Calculated properties

EuNiIr (Imma) was studied in r2SCAN, where its magnetization M equals 2.1 Bohr magnetons per atom. Within r2SCAN, BaTbCuO₂(BO₃) (P4bm) (remark: 4f moments left out) is found to have a magnetization M of 0.0 Bohr magnetons per atom. Within r2SCAN+U, V₂SbO₆ (P4₂/mnm) (remark: the magnetic order is undecided) is found to have a magnetization M of 0.0 Bohr magnetons per atom. VRu₂Be (Fm3̄m) was studied in r2SCAN, where its magnetization M equals 0.0 Bohr magnetons per atom. TaBS (Cmcm) was studied in r2SCAN+rVV10, where its magnetization M equals 0.0 Bohr magnetons per atom. RbSiF₅ (I4̄) was studied in HSE06, where its magnetization M equals 0.0 Bohr magnetons per atom. In experiments on EuPt2 (Fd-3m), the net moment is 2.33 μB/atom (by magnetisation measurements, on a single crystal). Within PBE, EuPt₂ (Fd3̄m) is found to have a magnetization M of 2.3 Bohr magnetons per atom. ZrTaSi (Pnma) was studied in PBE, where its magnetization M equals 0.0 Bohr magnetons per atom. Within r2SCAN, Li₃CrS₂ (F4̄3m) is found to have a magnetization M of 0.0 Bohr magnetons per atom. K₂BaPt₂ (Ibam) was studied in PBE, where its magnetization M equals 0.0 Bohr magnetons per atom. Within r2SCAN+rVV10, RhTe₃ (Im3̄) is found to have a magnetization M of 0.0 Bohr magnetons per atom. Au₂As₂O₇ (Imm2) was studied in r2SCAN, where its magnetization M equals 0.0 Bohr magnetons per atom. Mg₅Tl (Cm) was studied in r2SCAN, where its magnetization M equals 0.0 Bohr magnetons per atom. Within PBE, YAuGe (P63mc) is found to have a magnetization M of 0.0 Bohr magnetons per atom. Within r2SCAN, CaV₂N₂ (R3̄m) is found to have a magnetization M of 0.0 Bohr magnetons per atom. CsLuHf₂O₆ (Cmcm) was studied in r2SCAN+rVV10, where its magnetization M equals 0.0 Bohr magnetons per atom. Within r2SCAN, La₂CuPtO₆ (P2₁/c) is found to have a magnetization M of 0.1 Bohr magnetons per atom. Within r2SCAN, Ca₂Pt₉B₆ (R3̄m) is found to have a magnetization M of 0.0 Bohr magnetons per atom. Within r2SCAN, FeRhS₄ (P2₁/c) is found to have a magnetization M of 0.1 Bohr magnetons per atom. Within r2SCAN+U, Mg₃NiO₄ (I4/mmm) is found to have a magnetization M of 0.0 Bohr magnetons per atom. LiAsSe₂ (P2₁/c) was studied in r2SCAN, where its magnetization M equals 0.0 Bohr magnetons per atom. Within HSE06, lithium magnesium nitride (LiMgN) (Pnma) is found to have a magnetization M of 0.0 Bohr magnetons per atom. LiCuO (I4/mmm) was studied in PBE, where its magnetization M equals 0.0 Bohr magnetons per atom. As measured, Co2NbSn (Fm-3m) has a saturation moment per atom of 0.13 μB (L2_1). Heusler Co₂NbSn was studied in r2SCAN+rVV10, where its magnetization M equals 0.7 Bohr magnetons per atom. Within PBE, lithium tetraiodoindate (LiInI₄) (I4̄) is found to have a magnetization M of 0.0 Bohr magnetons per atom. Within r2SCAN, Pb₂(SeO₄)F₂ (C2/c) is found to have a magnetization M of 0.0 Bohr magnetons per atom. Within optB86b-vdW, TaI₄Br (C2/m) is found to have a magnetization M of 0.0 Bohr magnetons per atom. Within r2SCAN, Rb₂LiLuSb₂ (P4̄m2) is found to have a magnetization M of 0.0 Bohr magnetons per atom. ScOsC₂ (Cmcm) was studied in r2SCAN, where its magnetization M equals 0.1 Bohr magnetons per atom. plumboselite (Pb3O2(SeO3)) (Cmc21) was studied in r2SCAN+rVV10, where its magnetization M equals 0.0 Bohr magnetons per atom. LiCoNiGe (F4̄3m) was studied in r2SCAN, where its magnetization M equals 0.0 Bohr magnetons per atom. Within r2SCAN, IrCu₃H₆ (P3̄1c) is found to have a magnetization M of 0.0 Bohr magnetons per atom.